First-principles data

ZrNb2N (space group P4/nmm) was studied in GGA-PBEsol, where its density of states within about 0.4 eV of the Fermi energy equals 0.757 states/eV per atom.

A neutral Pd vacancy (VPd) (site 2 of 3) in Pd5CuSn2 (space group Pbam) (calculated in a cell of 32 atoms) was studied in HSE, where its density of states within about 0.4 eV of the Fermi energy equals 0.290 states/eV per atom.

Within rev-vdW-DF2, MnPt4Fe5 (space group P4/m) is found to have a density of states within about 0.4 eV of the Fermi energy of 0.986 states/eV per atom, a spin polarisation in the vicinity of the Fermi level of -27.58 % and a largest local spin magnetic moment μ_spin of 3.261 μB.

Within HSE, NbRuIr2 (space group P4/mmm) is found to have a density of states within about 0.4 eV of the Fermi energy of 0.489 states/eV per atom.

Within HSE12s, Mg4FeCu15In4 (space group R3m) is found to have a density of states within about 0.4 eV of the Fermi energy of 0.342 states/eV per atom, a spin polarisation in the vicinity of the Fermi level of -2.72 % and a largest local spin magnetic moment μ_spin of 3.126 μB.

Within SOGGA, Mn incorporated on the Nb sublattice (MnNb) in Ta2NbSi2 (space group P4/mbm) (1-in-6 replacement) is found to have a density of states within about 0.4 eV of the Fermi energy of 0.528 states/eV per atom, a spin polarisation in the vicinity of the Fermi level of -4.02 %, a net spin magnetic moment per cell of 3.064 μB and a largest local spin magnetic moment μ_spin of 2.731 μB.

Within vdW-DF-C09, Sn incorporated on the In sublattice (SnIn) (site 1 of 3) in Pt3In2 (space group P6_3/mmc) (1-in-16 replacement) is found to have a density of states within about 0.4 eV of the Fermi energy of 0.228 states/eV per atom.

D03 triiron aluminide was studied in HSE, where its density of states within about 0.4 eV of the Fermi energy equals 0.527 states/eV per atom, its spin polarisation in the vicinity of the Fermi level equals -57.41 % and its largest local spin magnetic moment μ_spin equals 2.953 μB. As measured, it has an ordered moment of 1.46 μB (for Fe, Fe II site, average).

Within GGA-PBEsol, a neutral N vacancy (VN) (next to 1 Ta and 5 Zr) in Zr3TaN2 (space group Cmcm) (calculated in a cell of 24 atoms) is found to have a density of states within about 0.4 eV of the Fermi energy of 0.533 states/eV per atom.

Within r²SCAN, a neutral Ta-on-Pd antisite defect (TaPd) (site 4 of 4) in TaPd9Sb2 (space group P4/mmm) (calculated in a cell of 24 atoms) is found to have a density of states within about 0.4 eV of the Fermi energy of 0.503 states/eV per atom.

Within r2SCAN+D3(BJ), 2H-niobium(IV) sulfide is found to have a density of states within about 0.4 eV of the Fermi energy of 0.687 states/eV per atom.

Zn substituting for Ag in BaMg2AgIn (space group I4mm) (11.1% Zn) was studied in r²SCAN, where its density of states within about 0.4 eV of the Fermi energy equals 0.639 states/eV per atom.

Within r2SCAN+rVV10, Zr2Pd3Te10 (space group P-1) is found to have a density of states within about 0.4 eV of the Fermi energy of 0.451 states/eV per atom.

Fe incorporated on the Ru sublattice (Fe_Ru) in TiVRuSn (space group F-43m) (1-in-8 replacement) was studied in GGA-PBEsol, where its density of states within about 0.4 eV of the Fermi energy equals 0.460 states/eV per atom, its spin polarisation in the vicinity of the Fermi level equals -32.35 %, its net spin magnetic moment per cell equals 23.15 μB and its largest local spin magnetic moment μ_spin equals 2.283 μB.

Ni incorporated on the Pt sublattice (NiPt) in Nb6PtAg (space group Pm-3) (1-in-4 replacement) was studied in r²SCAN, where its density of states within about 0.4 eV of the Fermi energy equals 1.020 states/eV per atom.

Co incorporated on the Pt sublattice (CoPt) (next to 5 Al and 7 Pt) in Pt5Al3 (space group Pbam) (1-in-20 replacement) was studied in r²SCAN, where its density of states within about 0.4 eV of the Fermi energy equals 0.281 states/eV per atom.

Within HSE, Mg5Pd (space group P4/mmm) is found to have a density of states within about 0.4 eV of the Fermi energy of 0.304 states/eV per atom.

Zr incorporated on the Nb sublattice (ZrNb) (site 3 of 4) in Ta2Nb4As3P3 (space group P1) (1-in-16 replacement) was studied in r2SCAN+SOC, where its density of states within about 0.4 eV of the Fermi energy equals 0.292 states/eV per atom.

Within GGA-PBEsol, half-Heusler TmNiSb is found to have a density of states within about 0.4 eV of the Fermi energy of 2.524 states/eV per atom, a spin polarisation in the vicinity of the Fermi level of -81.35 % and a largest local spin magnetic moment μ_spin of 1.519 μB.

Within DFT-LDA, O incorporated on the C sublattice (OC) in Mo2Ga2C (space group P6_3/mmc) (O doping level: 25%) (remark: doubtful: the cells may differ in a second way, such as a distortion that only some of them made, so their differences needn't come from the stated change) is found to have a density of states within about 0.4 eV of the Fermi energy of 0.482 states/eV per atom.

Within r²SCAN, MoMn2Al (space group Fm-3m) (remark: doubtful) is found to have a density of states within about 0.4 eV of the Fermi energy of 0.484 states/eV per atom, a spin polarisation in the vicinity of the Fermi level of 0.79 % and a largest local spin magnetic moment μ_spin of 3.461 μB.

Within HSE06+D3(BJ), La incorporated on the Ta sublattice (LaTa) (site 2 of 2) in 1T'-tantalum(IV) telluride (La doping level: 16.7%) is found to have a density of states within about 0.4 eV of the Fermi energy of 0.403 states/eV per atom.

Cr substituting for Ta in HfTaSe2Te2 (space group Cm) (25% Cr) was studied in vdW-DF, where its density of states within about 0.4 eV of the Fermi energy equals 0.390 states/eV per atom, its spin polarisation in the vicinity of the Fermi level equals 0.64 %, its net spin magnetic moment per cell equals 2.762 μB and its largest local spin magnetic moment μ_spin equals 2.896 μB.

A neutral Ag vacancy (VAg) (next to 8 Ag and 6 Ti) in Ti3Ag4 (space group I4/mmm) (calculated in a cell of 35 atoms) was studied in r²SCAN, where its density of states within about 0.4 eV of the Fermi energy equals 0.595 states/eV per atom, its spin polarisation in the vicinity of the Fermi level equals 5.62 %, its net spin magnetic moment per cell equals 4.111 μB and its largest local spin magnetic moment μ_spin equals 0.815 μB.

Within r²SCAN, a neutral Sn-on-Al antisite defect (SnAl) in BaAl2Sn2 (space group I4/mmm) (calculated in a cell of 25 atoms) is found to have a density of states within about 0.4 eV of the Fermi energy of 0.330 states/eV per atom.

A neutral Rh vacancy (VRh) (next to 1 Au and 6 La) in La6Rh2CoAu (space group R3) (calculated in a cell of 30 atoms) was studied in TM, where its density of states within about 0.4 eV of the Fermi energy equals 0.925 states/eV per atom.

Within rMS-RPBEl, MnCuO2 (space group I4_122) is found to have a density of states within about 0.4 eV of the Fermi energy of 0.457 states/eV per atom, a spin polarisation in the vicinity of the Fermi level of -64.43 % and a largest local spin magnetic moment μ_spin of 3.403 μB. As measured, MnCuO2 (triclinic, magnetically ordered, P-1) has an ordered moment of 3.05 μB (powder, for Mn, earlier neutron diffraction).

As incorporated on the S sublattice (AsS) (site 2 of 6) in Mo3SnS6Se2 (space group P3m1) (1-in-18 replacement) was studied in rVV10, where its density of states within about 0.4 eV of the Fermi energy equals 0.166 states/eV per atom.

Within DFT-LDA, Mo substituting for Ti in TiIrRhIn (space group I-4m2) (1 in 8) is found to have a density of states within about 0.4 eV of the Fermi energy of 0.495 states/eV per atom, a spin polarisation in the vicinity of the Fermi level of 3.79 % and a largest local spin magnetic moment μ_spin of 0.453 μB.

Co2Pt2Ni3 (space group Cm) was studied in GGA-PBEsol, where its density of states within about 0.4 eV of the Fermi energy equals 1.294 states/eV per atom, its spin polarisation in the vicinity of the Fermi level equals -61.09 % and its largest local spin magnetic moment μ_spin equals 1.777 μB.

Within HSEsol, a neutral Si vacancy (VSi) in V-phase Sc2AlSi2 (calculated in a cell of 30 atoms) is found to have a density of states within about 0.4 eV of the Fermi energy of 0.345 states/eV per atom.

Within DFT-LDA, Cu4In2SnSb (space group Pm) is found to have a density of states within about 0.4 eV of the Fermi energy of 0.333 states/eV per atom.